Simulation summary

| Crystal | Symmetry | Case | Functional | Remark | Result | observed |
|---|---|---|---|---|---|---|
| AlIn₃P₄ | R3m, rhombohedral | - | DFT-PBEsol | without LO-TO splitting | highest phonon wavenumber at q = 0 (without LO–TO splitting) 429 cm-1 | - |
| YPd2Al | P63/mmc | - | r2SCAN+SOC | - | N(E) within ~0.2 eV of E_F 0.550 states/eV per atom | - |
| Cu₇Ru | Fm-3m, cubic | - | PET-OMat-S (machine-learned potential) | - | E_f 0.15 eV per atom | - |
| AuBa₂As | R3m, rhombohedral | - | MACE-MPA-0 (machine-learned potential) | - | compression modulus 23 GPa | - |
| BiAg₃S₄ | I-42m, tetragonal | - | PET-OMAD-S (machine-learned potential) | - | lowest optical phonon frequency at Γ (imaginary shown as negative) 35.80 cm-1 | - |
| BiNb₃TaN₃ | Cm, monoclinic | - | DFT-r2SCAN | - | N(E) within ~0.2 eV of E_F 0.321 states/eV per atom | - |
| Pb₂Sn₃SeTe₄ | C2/m, monoclinic | - | optB88-vdW | doubtful: the gap is so narrow that the bands may be inverted | effective mass of electrons 0.11 mₑ | - |
| GaKSe₂ | C2/c, monoclinic | +2.4% (001) biaxial strain | PET-OMAD-S (machine-learned potential) | - | average volume per atom 30.2 A^3/atom | - |
| PtRh₃La₂ | R-3m, rhombohedral | - | DFT-HSE06 | - | E_f -0.94 eV per atom | - |
| Ir₇Ni | Fm-3m, cubic | - | DFT-PBEsol | - | average volume per atom 13.7 A^3/atom | - |
| rubidium cadmium trichloride (RbCdCl₃) | P6₃/mmc, hexagonal | -0.75% (10-10) biaxial strain | r2SCAN+D3(BJ)-ATM+SOC | - | strain energy E_s 0.410 meV/atom; mean in-plane stress (negative in compression) -0.316 GPa | - |
| SrAg2PbCl6 | R-3 | at 4.5 GPa | DFT-r2SCAN | - | calculated E_g (direct) 3.918 eV | - |
| GeTiO₄ | Cmmm, orthorhombic | - | DFT-HSE06 | - | calculated bandgap energy 2.88 eV | - |
| Zn₂FePd₃ | P4/mmm, tetragonal | - | MS-B86bl | - | N(E) within ~0.2 eV of E_F 0.447 states/eV per atom; spin polarization ratio near the Fermi energy -52.00 %; maximum spin magnetic moment on a single atom 3.257 Bohr magnetons | - |
| MgSrSe₂ | R-3m, rhombohedral | +0.5% (0001) biaxial strain | vdW-DF3-opt1 | - | average volume per atom 25.0 A^3/atom | - |
| ThNF | R-3m | +1.5% biaxial strain in the (0001) plane | DFT-HSE06 | - | calculated E_g (direct) 3.293 eV; strain energy E_s 5.912 meV/atom; mean in-plane stress (negative in compression) 3.943 GPa | unstrained ThNF (R-3m): band gap = 3.0 eV (approximate experimental value) |
| Ga2Al3N5 | R3m | - | PET-OMAD-S (machine-learned potential) | - | E_f -1.12 eV per atom | - |
| PbZnSeTe | Cc | - | DFT-r2SCAN | doubtful: this method may have relaxed the cell to another structure than the given one | compression modulus 30 GPa | - |
| D03 Fe3Ga | Fm-3m | at 4 GPa | HISS | doubtful: the result may have an error that comes from the set-up or the analysis; without LO-TO splitting | highest phonon wavenumber at q = 0 (without LO–TO splitting) 216 cm-1 | - |
| GaNa₄I₃Cl₂ | Cm, monoclinic | - | PET-MAD-S 1.6 (machine-learned potential) | - | Voigt–Reuss–Hill shear modulus 10.27 GPa; E_Hill 26.06 GPa; ω_max(Γ) of the simulation cell 174.2 cm-1; excess enthalpy over a mechanical mixture of C2/m Na₄GaI₅ and C2/m Na₄GaCl₅ 24.05 meV/atom; Voigt-Reuss-Hill Poisson ratio ν_VRH 0.269; longitudinal acoustic velocity (polycrystalline average) 3.068 km/s | - |
| rock-salt TiN | Fm-3m | - | DFT-PBEsol | - | compression modulus 300 GPa | bulk modulus = 282 GPa (powder, radial X-ray diffraction in a diamond-anvil cell at 54.7 degrees) |
| ScIn2AlN4 | R3m | - | PET-MAD-S 1.6+D3(BJ) (machine-learned potential) | - | compression modulus 216 GPa | - |
| rhombohedral lanthanum iron oxide | R-3c, rhombohedral | -2% uniaxial strain parallel to [0001] | DFT-r2SCAN | doubtful: the average over energy may be far from the value at the Fermi level itself, and can even change the other way | N(E) within ~0.2 eV of E_F 0.205 states/eV per atom | - |
| CoCu₈ | I4/mmm, tetragonal | - | DFT-HSE06 | - | average volume per atom 12.1 A^3/atom | - |